Simulation summary

According to GFN1-xTB (tight binding), Ga5AlP2As4 (R3, No. 146) (+2.4% uniaxial strain along [1-100]) (remark: without LO-TO splitting) has a top zone-centre optical mode of 359 1/cm.

At the optB88-vdW level, CoSi2 (cobalt disilicide) (I4/mcm, No. 140) (at 4.5 GPa) shows a DOS near EF (about ±0.2 eV) of 0.342 states/eV per atom.

According to rSCAN, gamma-magnesium orthogermanate has a cell volume per atom of 10 A^3/atom. Experimentally, it has a volume of 10.01 Å³/atom (diffraction).

According to MS0, KNa2H2F (Amm2, No. 38) has an E_form of -1.1 eV/atom.

At the rVV10 level, Sc2Se2Te (R3m, No. 160) (remark: without LO-TO splitting) shows a top zone-centre optical mode of 265 1/cm.

According to RS-DDH, SrAg6F8 (R-3) (+3% uniaxial strain along [1-100]) has a calculated bandgap energy of 3.3 eV.

According to HSE06, Cd2Ge2AsP3 (C2, No. 5) has a calculated bandgap energy of 1.3 eV.

According to r²SCAN, PbAu2ZnGa (P3m1, No. 156) (remark: doubtful: it relaxed to a cell whose proportions differ from the given one's by over 8%) has a DOS near EF (about ±0.2 eV) of 0.419 states/eV per atom.

At the PBEsol level, ZnSnAs2 (zinc tin arsenide) (P-4m2, No. 115) shows a total energy with respect to the I-42d structure of 4.32 meV atom⁻¹.

According to LDA, RbCd4P2As (R-3m, No. 166) (+0.5% biaxial strain in the (0001) plane) has a cell volume per atom of 24 A^3/atom.

At the PBEsol level, LaYO2Se (I4mm, No. 107) shows a mean clamped-ion dielectric constant of 6.325, a static refractive index n(0) averaged over directions of 2.515 and an optical anisotropy Δn (ne − no) of -0.227.

At the AM05 level, LuWO4 (P2/c, No. 13) shows a calculated bandgap energy of 0.0 eV.

At the r²SCAN level, MgZr3 (Fmmm, No. 69) shows a cell volume per atom of 23 A^3/atom.

According to PBEsol, BaNiSn2 (R-3m, No. 166) has a DOS near EF (about ±0.2 eV) of 0.452 states/eV per atom, a mean Fermi velocity ⟨vF⟩ of 5.580 10⁵ m/s, a G_VRH of 31.25 GPa, an isotropic Young's modulus in the Voigt–Reuss–Hill (VRH) scheme of 79.37 GPa, an elastic stiffness coefficient c11 of 112.2 GPa and an elastic stiffness coefficient c12 of 36.63 GPa.

At the TM level, BaZnGa3 (I-4m2, No. 119) shows an E_form of -0.4 eV/atom.

According to r²SCAN, CaRu2SiGe (I4mm, No. 107) (on the lattice of CaCo2SiGe) has a ρab (phonon-limited, 300 K) of 18.93 μΩ-cm, a c-axis resistivity due to electron-phonon scattering at 300 K of 37.65 μΩ-cm, an electron-phonon coupling parameter of 0.442 and a mean free path le of conduction electrons at 300 K of 5.028 nm.

At the optB86b-vdW level, GaAlB2N4 (Amm2, No. 38) (-0.75% biaxial strain in the (001) plane) shows a strain energy per atom of 1.514 meV atom⁻¹ and an average in-plane stress (tensile positive) of -3.620 GPa.

At the PBEsol level, Sn2AuI7 (P-1, No. 2) (remark: doubtful) shows a mean clamped-ion dielectric constant of 10.23 and a static refractive index n(0) averaged over directions of 3.199.

At the PET-MAD-S 1.6 (machine-learned potential) level, Cs2ScInBr6 (R-3, No. 148) shows an E_form of -1.9 eV/atom.

According to OFR2, Sc2TiB6 (P6/mmm, No. 191) has a cell volume per atom of 9 A^3/atom.

According to PBEsol, RaPbWO6 (P312, No. 149) has an effective mass of electrons of 0.43 m_e.

According to PBEsol, HfSi2GeO8 (Cmm2) has a lowest zone-centre optic mode frequency (negative when imaginary) of 50.14 1/cm, a mean clamped-ion dielectric constant of 4.231 and a static refractive index n(0) averaged over directions of 2.057.

At the PBEsol level, TiTaNi2Al4 (Pmm2) (-2% uniaxial strain along [001]) shows a cell volume per atom of 14 A^3/atom.

According to r²SCAN, PdAuIn2 (P-3m1, No. 164) (-1.5% biaxial strain in the (0001) plane) has a cell volume per atom of 21 A^3/atom.

At the r2SCAN50 level, MgGeN2 (magnesium germanium nitride) (R3m, No. 160) (+0.5% uniaxial strain along [0001]) shows a calculated bandgap energy of 4.7 eV. In experiments on MgGeN2 (Pna21), the band gap is 4.28 eV (film, optical transmittance).

According to r²SCAN, Ag3AsS2Te2 (C2, No. 5) has a cell volume per atom of 26 A^3/atom.

According to PET-OMAD-S (machine-learned potential), Ba2AuO2F (R-3m) has a bulk modulus of 46 GPa.

At the PBEsol level, Ca3Ga2O6 (I4/mmm, No. 139) shows an effective mass of electrons of 0.37 m_e.

According to LDA, MgSc3C (Pm-3m, No. 221) has a DOS near EF (about ±0.2 eV) of 1.378 states/eV per atom, a G_VRH of 56.07 GPa, an isotropic Young's modulus in the Voigt–Reuss–Hill (VRH) scheme of 140.4 GPa, an elastic stiffness coefficient c11 of 159.1 GPa, an elastic stiffness coefficient c12 of 61.70 GPa and an elastic stiffness coefficient c44 of 61.59 GPa.

According to PBEsol, gamma-tellurium dioxide has a cell volume per atom of 15 A^3/atom. In the lab, it shows a volume of 15.23 Å³/atom (diffraction).

At the r2SCAN+SOC level, PdPtSb2 (P-3m1, No. 164) shows a cell volume per atom of 21 A^3/atom.

According to TPSS, ZnCdGa4O8 (F-43m) has an effective mass of electrons of 0.22 m_e.